DFT results

HSE06 run on ordered Hf0.25Zr0.75O2 [P1, triclinic] finished: theoretical minimum direct band gap = 5.34 eV, theoretical band gap with SOC = 5.28 eV
QSGW with the vertex run on Mg3TeSe2 [P-3m1, trigonal] finished: QP energy gap at the vertex-corrected QSGW level = 1.89 eV, minimum direct band gap from QSGW with vertex corrections = 2.79 eV
r²SCAN run on Ti3SnO8 [P2] finished: ρ = 5.07 g/cm3, E_hull (compound itself excluded from the hull) = 23 meV per atom, cohesive energy = 6.28 eV/atom
r²SCAN run on (10-13) Sc2Al surface [P6_3/mmc, hexagonal] finished: surface energy = 1.49 J m-2
HSE06 run on CaWO4 [I41/a] finished: cell volume per atom = 13.2 Å3/atom; vs expt.: volume = 13.04 Å³/atom (298 K, diffraction)
r²SCAN run on (001) Cu2InO4 surface [C2/m, monoclinic] finished: surface energy = 0.25 J m-2
r²SCAN run on (101) Ba4MgTa10O30 surface [Imm2, orthorhombic] finished: surface energy = 1.26 J m-2
r²SCAN run on YSbO4 [P-1, triclinic] finished: cell volume per atom = 12.5 Å3/atom
the study of adsorption in HSE06+D4 (starting from r2SCAN's structures) run on Ti3Si [P42/n], (110) surface finished: H adsorption energy (HSE06+D4) = -1.40 eV, N adsorption energy (HSE06+D4) = -3.43 eV, HSE06-D4 adsorption energy of H relative to that of N = 2.03 eV
r2SCAN+rVV10 run on LaPtSn2 [Immm, orthorhombic] finished: bulk elastic modulus = 98 GPa
G0W0 with spin-orbit coupling run on Sc3InS6 [C2/c] finished: theoretical E_gap = 2.65 eV
r²SCAN run on Hf2Ru12P7 [P-6, hexagonal], He interstitial (remark: in a cell of 42 atoms) finished: binding energy of an extra helium atom to the host lattice = -3.04 eV, change in cell volume induced by one extra helium atom = 6.1 Å3
r²SCAN run on Sc4TaRu5 [P4/mmm] finished: shear modulus μ = 77 GPa, Young's modulus (Y) = 202 GPa
HSE06 run on AgBSe2 [I-42d] finished: theoretical E_gap = 2.56 eV
HSE06+D3 run on B1 PbS finished: heat of formation = -0.60 eV/atom; vs expt.: formation enthalpy = -100 kJ/mol, or -0.518 eV/atom (298 K)
r2SCAN+rVV10 run on Ag2SiSeS2 [Cmc21], neutral Ag vacancy, Ag-rich finished: defect formation energy = 0.67 eV